At the B3LYP level, KC in I41/acd shows a computed band gap of 4.93 eV. According to SevenNet-0 (machine-learned potential), tetragonal HfRuMoN3 in #107 (at a pressure of 16 GPa) has a cell volume per atom of 10.3 Å³/atom. At the MACE-MPA-0 (machine-learned potential) level, CrAl2B2 in Imm2 (remark: doubtful: it relaxed to a cell whose proportions differ from the given one's by over 8%) shows an enthalpy of formation of 0.08 eV atom⁻¹. At the EAM (force field) level, orthorhombic TiCoNi2Al2 in #38 (-0.8% uniaxial deformation along [010]) (remark: doubtful: it relaxed to a cell whose proportions differ from the given one's by over 8%) shows a cell volume per atom of 13.6 Å³/atom. According to DFT-PBE, orthorhombic IrCuAl in #69 has a cell volume per atom of 14.2 Å³/atom. Experimentally, unstrained CuInSe2 (I-42d) has a volume of 24.26 Å³/atom (diffraction). According to DFT-PBE, chalcopyrite CuInSe2 in #122 (+0.5% equibiaxial strain in (110)) has a cell volume per atom of 25.6 Å³/atom. According to PET-OMat-S (machine-learned potential), rhombohedral TaCu in #166 has an elastic stiffness c44 of 50.50 GPa. At the r2SCAN+rVV10 level, monoclinic CoPt3GeSi3 in #6 (-2% equibiaxial strain in (010)) shows a cell volume per atom of 14.1 Å³/atom. According to HSE06@PBE, an ultrathin sheet of Mo3S5Te (remark: doubtful) has an electron affinity of 3.25 eV. At the GFN1-xTB (tight binding) level, tetragonal InGa2N3 in #119 (+1% uniaxial deformation along [001]) (remark: without LO-TO splitting) shows a top zone-centre optical mode of 470 cm⁻¹. According to DFT (LDA), tetragonal CuSe in #131 has a DOS within ~0.2 eV of E_F of 0.338 states/eV per atom, an average Fermi velocity of 7.615 10⁵ m/s, an elastic stiffness c11 of 105.8 GPa, an elastic stiffness c12 of 34.05 GPa, an elastic stiffness c13 of 76.82 GPa and an elastic stiffness c33 of 200.6 GPa. According to DFT-PBEsol, T2-MgAl2C2 (-2.4% (11-20) biaxial strain, out-of-plane dimension fixed) has a nearest-neighbor distance averaged over all atoms of 2.062 angstrom, a shortest bond length from C to its first coordination sphere of 1.975 angstrom and a maximum distance from C to its first-shell neighbors of 2.169 angstrom. At the DFT (LDA) level, an ultrathin sheet of SnSSe shows a nearest-neighbor distance averaged over all atoms of 2.647 angstrom, a separation of the outermost nuclei along the surface normal of 3.299 angstrom, a cell parameter a of 3.622 angstrom and a mean Sn-site bond distance (CN = 6) of 2.664 angstrom. At the SevenNet-0 (machine-learned potential) level, rhombohedral HgScF4 in #166 shows a frequency of the lowest Γ-point optical mode (negative values denote imaginary frequencies) of 50.99 cm⁻¹. According to DFT-PBEsol, cubic BaCaTi2O6 in #225 has a cell volume per atom of 12.0 Å³/atom. When NbN (Fm-3m) is measured, the volume is 10.57 Å³/atom (diffraction). At the DFT-r2SCAN level, cubic NbN in #225 shows a cell volume per atom of 10.7 Å³/atom. At the DFT-PBE level, cubic SrHfO3 in #221 shows a cell volume per atom of 14.2 Å³/atom. According to DFT-PBEsol, rhombohedral Fe2Ni5 in #166 (+1.5% (11-20) biaxial strain, out-of-plane dimension fixed) has a magnetic moment per atom of 1.16 Bohr magnetons per atom. Experiment gives In2O3 (cubic, Ia-3) an electron mass of 0.3 m_e. At the DFT-PBE level, corundum-type In2O3 shows an electron effective mass of 0.14 m₀. At the DFT-PBEsol level, tetragonal Na3VO4 in #121 (+1.6% equibiaxial strain in (001)) shows a strain perpendicular to the (001) plane of -2.169 %. According to DFT-PBE, a sheet of HfZrS2Se2 (+1% biaxial strain in its plane) has an E_strained − E_unstrained of 2.156 meV/atom and a mean in-plane stress (σ_xx + σ_yy)/2 (negative in compression) of 0.846 N/m. According to DFT-PBEsol, Pd4GeSi3 in Pm has a mean Pd-site bond distance (CN = 10) of 2.668 angstrom. At the SevenNet-0 (machine-learned potential) level, monoclinic WMn3Co4P4 in #6 (+2.25% (100) biaxial strain, out-of-plane dimension fixed) shows an E_strained − E_unstrained of 12.89 meV/atom and a mean in-plane normal stress in the tension-positive convention of 7.714 GPa. According to revPBE, trigonal ZnGeN2 in #156 (remark: doubtful: it includes the strain energy of another functional's geometry) has an enthalpy of formation of 0.17 eV atom⁻¹. According to DFT-PBE, phenacite-type Ge3N4 (+1.6% uniaxial deformation along [0001]) has a computed band gap of 1.77 eV. At the DFT-PBE level, MnFeNi in Cm (-1.5% uniaxial strain along [010]) shows a magnetic moment per atom of 0.00 Bohr magnetons per atom. As measured, unstrained TiS (P63/mmc) has a = 3.3, c = 6.44 Å (diffraction) and a density of 4.46 g/cm³. At the DFT-PBEsol level, NiAs-type TiS (-1.6% uniaxial deformation along [0001]) shows a cell parameter a of 3.226 angstrom, a lattice parameter c of 6.313 angstrom, a calculated density of 4.664 g/cm3, a nearest-neighbor distance averaged over all atoms of 2.442 angstrom, a shortest bond length from S to its first coordination sphere of 2.442 angstrom and a maximum distance from S to its first-shell neighbors of 2.442 angstrom. According to DFT-HSE06, a sheet of Cl has a computed band gap of 0.00 eV. At the LDA (VWN) level, trigonal WMo2 in #164 (+1.5% uniaxial deformation along [0001]) shows a computed band gap of 0.00 eV. According to DFT-PBE, an ultrathin sheet of ZrSSe (constrained to the SnSSe lattice) (remark: doubtful) has a VBM depth below vacuum of 5.99 eV. According to MACE-MPA-0 (machine-learned potential), BaTiNi2Sb2 in R3m (+2% uniaxial strain along [0001], other dimensions held) has an E_strained − E_unstrained of 2.700 meV/atom and a σ (uniaxial, tension positive) of 1.815 GPa. According to DFT-PBE, Ca3VAl5 in P63/mmc has a maximum spin magnetic moment on a single atom of 2.350 μ_B.